| Formula | Symmetry | Case | experimental value | Functional | Remark | Theoretical E_g [eV] |
|---|---|---|---|---|---|---|
| MnP-type platinum silicide | - | -3.6% isotropic strain within the (001) plane | unstrained PtSi (B31, Pnma): band gap = 0 eV (a metal, no gap) | DFT (PBE) | - | 0.00 |
| BTO | Amm2 | -1% isotropic strain within the (010) plane | unstrained BaTiO3 (tetragonal, P4mm): band gap = 3.3 eV | GW (G₀W₀@PBE) | - | 3.69 |
| ordered ZnTe₀.₅Se₀.₅ | P4̄m2 | - | ZnTe0.5Se0.5 (alloy, F-43m): band gap = 2.12 eV | RPBE | - | 0.96 |
| LaYAl₂O₆ | P4/mmm | - | - | HSEsol | - | 4.47 |
| YCd₂Si₂ | P3̄m1 | fixed YAl₂Si₂ cell | - | DFT (PBEsol) | - | 0.00 |
| SnSiS4 | I-4 | - | - | PBE+D3(BJ) | - | 2.17 |
| Ta₂WCrP₄ | P3m1 | - | - | DFT (r2SCAN) | - | 0.00 |
| Al₃Ta₃N₈ | P6̄ | - | - | DFT (PBE) | - | 0.66 |
| ordered Sn₀.₂Ge₀.₁Si₀.₇ | Cm | (010)-plane biaxial strain: +2%, cell clamped out of plane | - | DFT (PBEsol) | - | 0.16 |
| Sr2GaSbO6 | Fm-3m | +2% biaxial strain in the (110) plane | unstrained Sr2GaSbO6 (B-site ordered tetragonal double perovskite, I4/m): band gap = 3.83 eV (powder, 300 K, diffuse reflectance) | HSE06@PBE | - | 2.40 |
| SrInPb | Pnma | - | - | PBE+D3(BJ) | - | 0.00 |
| Fe4SnSi3 | R3 | - | - | DFT (PBE) | doubtful: so small a gap may close between the k-points | 0.02 |
| boron phosphide | - | ultrathin sheet | - | HSE06@PBE | - | 1.36 |
| ordered Mg₀.₅Zn₀.₅O | R3m | - | Mg0.5Zn0.5O (alloy, P63mc): band gap = 4.5 eV (film) | PBE0@PBE | - | 4.21 |
| CdSeMoO6 | - | sheet, +1.5% biaxial strain in its plane | - | WC | - | 2.82 |
| GeSb₂STe₃ | - | ultrathin sheet, uniaxial strain ε_yy = +1.5%, y in-plane and ⊥ shortest lattice vector | - | GLLB-SC | - | 0.74 |
| SnSb₂Te₄ | - | ultrathin sheet, uniaxial strain ε_yy = +1.5%, y in-plane and ⊥ shortest lattice vector | - | PBE0@PBE | - | 1.28 |
| KSr₂AsCl₂ | P6̄m2 | - | - | PBE+D2 | - | 0.59 |
| RhIrO₄ | Pmn2₁ | - | - | DFT (PBE) | - | 0.00 |
| FeNiB | Ima2 | +1.2% [010] uniaxial strain | - | DFT (PBEsol) | - | 0.00 |
| AsAlO₃ | R3m | at p = 4.5 GPa | - | GW (G₀W₀@PBE) | - | 5.36 |
| vysotskite (palladium sulfide) | P4₂/m | - | optical gap = 1.6 eV (at an unstated temperature) | HSE03 | - | 0.66 |
| Sc₂InGaO₆ | R3 | R3-type order, 75% pairs of dissimilar atoms | - | PBE0 | - | 5.46 |
| NbW3S8 | Pmm2 | +1.2% biaxial strain in the (010) plane | - | PBE+D3(BJ) | - | 0.00 |
| InGa₂Al₃N₆ | P3m1 | - | - | HSE06@PBE | - | 2.15 |
| Pb₃ZrTi₂O₉ | Pmm2 | -4.5% isotropic strain within the (010) plane | - | hybrid DFT (HSE06) | - | 3.11 |
| trigonal Sb₄GeTe₇ | - | - | Sb4GeTe7 (amorphous): optical gap = 0.5 eV (film, optical transmission) | rev-vdW-DF2 | doubtful: the gap is so narrow that the bands may be crossed or inverted | 0.12 |
| TaNbCN | P4/mmm | +2.4% isotropic strain within the (100) plane | - | DFT (r2SCAN) | - | 0.00 |
| NbCo₆Ge₃Si₃ | P6mm | - | - | DFT (PBEsol) | - | 0.00 |
| Mo3TiS5Se3 | P3m1 | on the lattice of Hf3TiS5Se3 | - | rVV10 | - | 0.00 |
| SnSi3 | R3m | +1.5% biaxial strain in the (0001) plane | - | hybrid DFT (HSE06) | - | 0.48 |
| silver iodide | Fm3̄m | (001)-plane biaxial strain: +1.6%, cell clamped out of plane | unstrained AgI (phase not stated): band gap = 2.8 eV (direct) | GLLB-SC | - | 0.94 |